Mg3Zn3S2Se4 (No. 8), +1% uniaxial strain along [010]
functional: revPBE0
calculated band-gap energy: 3.79 eV

intermetallic V2W (No. 164)
functional: AM05
calculated band-gap energy: 0.00 eV

barium aluminum niobium oxide (Ba2AlNbO6) (No. 225)
functional: HSE06
calculated band-gap energy: 4.49 eV

Mg2ZnSe2Te (No. 119)
functional: HSEsol
calculated band-gap energy: 2.37 eV

Ba5Se4Te (No. 87), on the lattice of Sr5Se4Te
functional: HSE06
calculated band-gap energy: 2.22 eV

gallium aluminum nitride (Ga2Al5N7) (No. 160)
functional: DD-RSH-CAM+SOC
calculated band-gap energy: 4.87 eV

litharge (PbO)
functional: HSE06
calculated band-gap energy: 1.91 eV
experiment: band gap 1.9 eV (tetragonal alpha-PbO, optical measurement)

intermetallic VCo3Al2 (No. 123), on the lattice of VCo3Ga2
functional: HSE06
calculated band-gap energy: 0.00 eV

intermetallic CaCuAl (No. 187)
functional: HSE06
calculated band-gap energy: 0.00 eV

Sc3As2S (No. 71), at 5 GPa
functional: GGA-PBEsol
calculated band-gap energy: 0.00 eV

intermetallic LiZn2GaPb (No. 119), on the lattice of LiZn2GaAl
functional: AM05
calculated band-gap energy: 0.00 eV

AuCu2PSe4 (No. 121)
functional: vdW-DF-cx
remark: doubtful: the gap is so narrow that the bands may be crossed or inverted
calculated band-gap energy: 0.07 eV

intermetallic AuPt3 (No. 47), on the lattice of RhPt3
functional: HSE06
calculated band-gap energy: 0.00 eV

tantalum sulfide (Ta2S5) (No. 15)
functional: HSE06
calculated band-gap energy: 0.99 eV

LaAg2GeSi (No. 107), +2.4% biaxial strain in the (001) plane
functional: rev-vdW-DF2
calculated band-gap energy: 0.00 eV

VF2Cl2 (No. 13), at 6 GPa
functional: r²SCAN+D3(BJ)
calculated band-gap energy: 0.18 eV

aluminum vanadium oxide (AlVO4) (No. 216), at 3 GPa
functional: HSE12s
calculated band-gap energy: 5.41 eV

Co2Ni3Ag (P4/mmm), +0.75% biaxial strain in the (001) plane
functional: MGGAC
calculated band-gap energy: 0.00 eV

lithium boride (LiB) (No. 194)
functional: r²SCAN+SOC
calculated band-gap energy: 0.00 eV

wurtz-stannite Cu2CdSiSe4, +1% uniaxial strain along [100]
functional: mBEEF
calculated band-gap energy: 0.91 eV

BeSiP2 (No. 122)
functional: HSE06
calculated band-gap energy: 1.93 eV

1T-HfS2 (No. 164)
functional: B3LYP
calculated band-gap energy: 2.41 eV
experiment: band gap 1.96 eV (indirect)

iron nickel germanide (FeNi2Ge) (No. 225)
functional: HSE06
calculated band-gap energy: 0.00 eV

AgIn2NiSb2 (F222)
functional: PBEsol+DMFT
calculated band-gap energy: 0.00 eV